Relaxed structures from a DFT study of Bi on B's site in BP (F-43m)

They can include metastable forms and reference structures, such as a clean host or a free molecule. Learned potentials proposed many of the starting structures, and made any amorphous part.

A periodic cell (B26BiP27, charge +1, net moment 1 μB), relaxed in DD-RSH-CAM:
54
Lattice="-6.8043 0 6.8043 0 6.8043 6.8043 -6.8043 6.8043 0" pbc="T T T"
B -2.301 2.307 0.033
B -4.487 4.484 0.034
B -2.286 0.016 2.301
B -4.527 2.26 2.278
B -0.022 2.292 2.301
B -6.768 4.499 2.301
B -2.262 4.532 2.278
B -4.502 6.777 2.302
P -3.394 3.396 3.402
P -5.661 5.666 3.403
P -7.931 7.931 3.403
B -6.787 2.316 4.492
B -9.054 4.541 4.538
B -4.524 4.528 4.544
B -11.281 6.802 4.489
B -6.796 6.798 4.54
B -2.311 6.796 4.49
B -9.069 9.068 4.544
B -4.539 9.056 4.538
B -6.807 11.28 4.491
P -5.664 3.406 5.672
P -7.929 5.667 5.663
P -3.398 5.668 5.671
P -10.194 7.929 5.671
P -5.664 7.929 5.663
P -7.929 10.19 5.672
B -6.798 4.538 6.806
B -9.06 6.798 6.806
B -4.533 6.799 6.806
B -11.297 9.107 6.808
B -6.796 9.059 6.806
B -9.1 11.294 6.808
P -7.93 3.408 7.932
P -10.192 5.668 7.931
P -5.661 5.665 7.928
P -7.932 7.932 7.928
P -3.401 7.929 7.931
P -10.199 10.201 7.916
P -5.663 10.188 7.932
P -12.258 8.151 8.157
P -8.14 12.251 8.157
B -6.797 6.798 9.064
B -9.064 9.065 9.067
B -11.333 11.335 9.066
P -7.926 5.671 10.192
P -10.211 7.924 10.186
P -5.667 7.926 10.192
P -12.474 10.188 10.186
P -7.923 10.212 10.187
P -10.186 12.477 10.185
P -8.22 8.228 12.197
P -12.168 12.163 12.186
P -10.198 10.2 12.46
Bi -6.791 6.792 13.503

A periodic cell (B26BiP27), relaxed in DD-RSH-CAM with forces of up to 0.13 eV/Å left:
54
Lattice="-6.8043 0 6.8043 0 6.8043 6.8043 -6.8043 6.8043 0" pbc="T T T"
B -2.297 2.304 0.043
B -4.495 4.494 0.033
B -2.277 0.037 2.295
B -4.547 2.279 2.28
B -0.046 2.284 2.295
B -6.796 4.508 2.301
B -2.28 4.552 2.281
B -4.509 6.805 2.303
P -3.41 3.411 3.406
P -5.674 5.678 3.401
P -7.947 7.946 3.404
B -4.463 0.018 4.481
B -6.808 2.307 4.517
B -9.047 4.544 4.542
B -0.024 4.463 4.484
B -6.808 6.81 4.543
B -2.305 6.815 4.515
B -4.544 9.05 4.545
B -2.278 2.28 4.551
B -4.54 4.543 4.551
P -5.677 3.412 5.68
P -7.935 5.676 5.668
P -3.405 5.678 5.68
P -10.207 7.944 5.676
P -5.673 7.936 5.669
P -7.943 10.205 5.678
B -6.809 4.545 6.818
B -9.069 6.811 6.809
B -4.541 6.81 6.818
B -11.314 9.117 6.826
B -6.809 9.07 6.809
B -9.11 11.311 6.825
P -7.947 3.416 7.945
P -10.213 5.681 7.928
P -5.666 5.669 7.939
P -7.942 7.942 7.937
P -3.409 7.946 7.945
P -10.211 10.213 7.926
P -5.677 10.212 7.927
P -12.312 8.14 8.134
P -8.13 12.307 8.132
B -6.804 6.805 9.074
B -9.074 9.077 9.08
B -11.338 11.34 9.075
P -7.936 5.676 10.204
P -10.214 7.928 10.204
P -5.672 7.935 10.204
P -12.489 10.171 10.177
P -7.923 10.214 10.202
P -10.17 12.489 10.177
P -11.941 11.938 11.932
P -8.153 8.159 12.301
P -10.184 10.186 12.467
Bi -13.405 13.402 13.402
